Computed values

formula & space group & system & theory & remark & volume [Å³/atom] & experimental value \\
\hline
tetragonal NbNi2In & P4/mmm, No. 123 & - & GGA-PBEsol & - & 14.8 & - \\
TiTaRu2 & P4/mmm & - & GGA-PBEsol & - & 14.8 & - \\
InNaO & P4/mmm & - & GGA-PBEsol & - & 16.6 & - \\
trigonal HfZr2N3 & P-3m1, No. 164 & +2.4% uniaxial strain along [11-20] & GGA-PBEsol & - & 11.8 & - \\
tetragonal Ba3HfO5 & I4/mcm, No. 140 & - & LDA & doubtful & 17.4 & - \\
monoclinic Nb2TiWO8 & Cm, No. 8 & +1.5% uniaxial strain along [001] & GGA-PBEsol & - & 12.5 & - \\
NaLiCl2 & R-3m & - & GGA-PBE & - & 20.0 & - \\
rhombohedral InGa3O6 & R-3, No. 148 & R-3 order with 50% unlike pairs & SevenNet-l3i5 (machine-learned potential) & - & 10.8 & - \\
trigonal Ge2ScGaS5 & P3m1, No. 156 & at 6 GPa & LDA & - & 17.3 & - \\
Sc2CoMoO6 & C2/m & - & SevenNet-l3i5 (machine-learned potential) & - & 12.4 & - \\
chalcopyrite CuInSe2 & - & -1.5% biaxial strain in the (001) plane & r²SCAN & - & 24.3 & unstrained CuInSe2 (I-42d): volume = 24.24 Å³/atom (diffraction) \\
monoclinic GaInN2 & Cm, No. 8 & - & PET-MAD-S 1.6 (machine-learned potential) & - & 13.4 & - \\
Sc2GeSnO7 & Cm & - & GGA-PBEsol & - & 13.3 & - \\
FeNiTe2 & P-3m1 & -1.2% biaxial strain in the (11-20) plane & GGA-PBEsol & - & 16.9 & - \\
hexagonal HfZrN2 & P-6m2, No. 187 & -2% biaxial strain in the (0001) plane & GGA-PBEsol & - & 11.2 & - \\
rhombohedral RbAsF6 & R-3, No. 148 & -2.4% uniaxial strain along [0001] & MACE-MPA-0 (machine-learned potential) & - & 17.9 & - \\
monoclinic FeSeO3F & P21/c, No. 14 & - & PBE+U & - & 13.5 & volume = 12.81 Å³/atom (293 K, diffraction) \\
orthorhombic HfTiN2 & Pmmn, No. 59 & - & GGA-PBEsol & - & 10.4 & - \\
SnNb2O6 & R3 & - & GGA-PBEsol & - & 13.6 & SnNb2O6 (C2/c): volume = 12.87 Å³/atom (diffraction) \\
La2ScGaO6 & Fm-3m & - & MACE-MPA-0 (machine-learned potential) & - & 12.7 & - \\
rhombohedral InGa4N3As2 & R3m, No. 160 & - & GGA-PBEsol & - & 16.4 & - \\
Ge3Si3N8 & Cc & +2.4% biaxial strain in the (001) plane & GGA-PBE & - & 12.1 & - \\
rhombohedral In3GaAs4 & R3m, No. 160 & - & r²SCAN & - & 27.1 & - \\
La3NiMnO8 & Cmcm & - & PBE+U & - & 15.1 & - \\